Simulation summary

With optB86b-vdW, we obtain for cubic perovskite KZnF3 a calculated band gap of 3.8 eV.
Calculations on HoFeO3 (Pnma) with PBE0 (remark: 4f levels left out) yield a calculated least direct gap of 4.41 eV. Experimentally, HoFeO3 (Pnma) has a band gap of 2.07 eV (orthorhombic GdFeO3-type perovskite, powder, 300 K, UV-Vis-NIR absorption).
Calculations on Zn3As2 (P42/nmc) with PBE+D3 yield a lattice constant a of 8.299 Å and a lattice constant c of 11.667 Å. Measurements on it find a = 8.32, c = 11.76 Å (Zn3P2 type).
With PBE, we obtain for chalcopyrite ZnGeP2 a volume of 20 Å³/atom. Experiment gives it a volume of 20.05 Å³/atom (diffraction).
With r2SCAN, we obtain for Hg7InS6Cl5 (P-1) an energy of formation of -0.6 eV/atom.
Calculations on orthorhombic OsB2 (Pmmn) with vdW-DF3-opt2 yield a lattice constant a of 2.875 Å, a lattice constant b of 4.687 Å and a lattice constant c of 4.085 Å. In the lab, it shows a = 4.684, b = 2.871, c = 4.075 Å (on the paper's own axes).
With r2SCAN, we obtain for rock-salt LaTe (Fm-3m) an elastic constant C33 of 145 GPa, an elastic constant C44 of 9.6 GPa and an elastic constant C66 of 9.6 GPa.
Calculations on Ba3Bi2TeO9 (P-3c1) with LAK yield a lattice constant a of 6.275 Å and a lattice constant c of 14.978 Å. When Ba3Bi2TeO9 (P-3c1) is measured, a = 6.183, c = 14.864 Å (diffraction).
Calculations on α-BeH2 (Ibam) with OFR2 yield an elastic constant C33 of 91.4 GPa, an elastic constant C44 of 32.2 GPa and an elastic constant C66 of 25.1 GPa.
Calculations on cubic Mg2Ge with RPBE yield a bulk modulus of 47 GPa. In the lab, it shows a bulk modulus of 54.6 GPa (single crystal, from measured single-crystal elastic constants).
With r2SCAN, we obtain for spinel CdIn2O4 an energy of formation of -1.7 eV/atom.
With RPBE, we obtain for pseudo-hollandite TlCr5Se8 an energy of formation of -0.5 eV/atom.
With revPBE, we obtain for AlI3 (P21/c) (remark: it relaxed far from the starting structure) an energy of formation of -0.7 eV/atom. Experiment gives it a formation enthalpy of -313.8 kJ/mol (298.15 K, evaluated thermochemical table).
Calculations on NiWO4 (P2/c) with PBE0 (remark: the highest of several in any direction) yield a LO phonon at Γ of 925 cm⁻¹.
With PBE+D3, we obtain for MnSiO3 clinopyroxene (remark: D3 may have made this false) a bulk modulus of 83 GPa. Experiment gives it a bulk modulus of 102 GPa (clinopyroxene P21/c).
Calculations on fluorite-type SrCl2 (Fm-3m) with B3LYP yield a volume of 30 Å³/atom. Experiment gives it a volume of 28.23 Å³/atom (diffraction).